* CsCl-type thallous iodide in Pm-3m: r2SCAN+rVV10 magnetic moment per atom 0.00 μ_B/atom
* ThOs2 in Fd-3m, (111) surface: DFT-r2SCAN surface energy per unit area 2.08 J/m²
* wurtz-kesterite copper zinc tin sulphide: r2SCAN+rVV10 volume 19.6 Å³/atom [observed: Cu2ZnSnS4 (I-4): volume 20.02 Å³/atom (293 K, diffraction)]
* Ba₂LaO₆V in Cmc2₁: DFT-r2SCAN volume 18.4 Å³/atom
* O₃OsRb in P6₃/mmc: DFT-r2SCAN volume 13.9 Å³/atom
* Al₂C₃Si in P6₃mc: DFT-PBE ρ 3.02 g/cm³, formation energy ΔEcp relative to the most competing phases 321 meV per atom, cohesive energy 5.64 eV atom⁻¹
* ordered Mg₀.₅Zn₀.₅S in Pmc2₁: DFT-r2SCAN ρ 3.03 g/cm³, formation energy ΔEcp relative to the most competing phases 24 meV per atom
* Lu₄Mn in P-3m1: DFT-r2SCAN (remark: the magnetic order is undecided) magnetic moment per atom 0.00 μ_B/atom
* CrO₆Ra₂Ta in Fm-3m: r2SCAN+U magnetic moment per atom 0.00 μ_B/atom
* SrThBr6 in R-3: DFT-HSE06 calculated energy gap 5.46 eV
* tetragonal Mn2PtSn in I-4m2: DFT-r2SCAN formation energy -0.35 eV atom⁻¹
* beryllium difluoride in I-4: DFT-PBE volume 19.9 Å³/atom [observed: BeF2 (P6222): volume 12.43 Å³/atom (diffraction)]
* InNaP₂ in P2₁: DFT-HSE06 calculated lowest direct bandgap 1.98 eV
* F₆NiPt in P-31c: DFT-PBE ρ 6.24 g/cm³, formation energy ΔEcp relative to the most competing phases 10 meV per atom, cohesive energy 3.65 eV atom⁻¹ [observed: F6NiPt (LiSbF6 type, R-3): density 6.35 g/cm³ (powder)]
* KFeF4 in Cmcm: DFT-PBE formation energy -2.47 eV atom⁻¹
* BaMnO4 in I41/a: r2SCAN+U formation energy -2.01 eV atom⁻¹ [observed: BaMnO4 (Pnma): formation enthalpy -1225.9 kJ/mol (single crystal, 298 K)]
* AlPt₃Sc₃Si₂ in P-62m: DFT-r2SCAN formation energy -1.24 eV atom⁻¹
* Ba₃Lu₂O₉W in P-3m1: r2SCANh magnetic moment per atom 0.00 μ_B/atom
* Li₄Mo₃O₈ in R3m: DFT-PBE calculated lowest direct bandgap 1.46 eV
* Cu₂O₅PbSc₂ in P2₁/m: r2SCAN+rVV10 volume 14.3 Å³/atom
* BaCaMg₄Sb₄ in P-3m1: DFT-r2SCAN ρ 4.15 g/cm³, formation energy ΔEcp relative to the most competing phases 3 meV per atom, cohesive energy 3.04 eV atom⁻¹
* ice IX (dihydrogen monoxide): DFT-r2SCAN volume 8.1 Å³/atom [observed: volume 8.59 Å³/atom (diffraction)]
* Mg8Pd in I4/mmm: DFT-PBE shear modulus G 18 GPa, E 47 GPa
* GaRbS₃ in P2₁/c: r2SCAN+rVV10 magnetic moment per atom 0.00 μ_B/atom
* Fe2AlO4 in Imma: r2SCAN+U ρ 4.70 g/cm³, formation energy ΔEcp relative to the most competing phases 56 meV per atom
* Al₂Eu₃P₄ in C2/c: DFT-r2SCAN formation energy -1.20 eV atom⁻¹
* Ba₂Ga₃H₃Si in P3m1: DFT-r2SCAN ρ 4.99 g/cm³, formation energy ΔEcp relative to the most competing phases 15 meV per atom, Fermi-level density of states 0.04 per eV per atom
* CoTcCl6 in P2/m, double counting: following, kelvin: 600: PBEsol+DMFT at 600 K magnetic-ion share of the DOS at whichever edge of that gap has the smaller share 35 %
* FFe₂O₅V in Pmn2₁: r2SCAN+U magnetic moment per atom 0.00 μ_B/atom
* vanadium difluoride in P-3m1: r2SCAN+U ρ 3.84 g/cm³, formation energy ΔEcp relative to the most competing phases 105 meV per atom [observed: VF2 (tetragonal, P42/mnm): density 3960 kg/m³]
* B₄CGeTa₄ in R3m: DFT-r2SCAN formation energy -0.63 eV atom⁻¹
* chromic arsenite in R-3: r2SCAN+rVV10 ρ 4.52 g/cm³, formation energy ΔEcp relative to the most competing phases -4 meV per atom, cohesive energy 4.97 eV atom⁻¹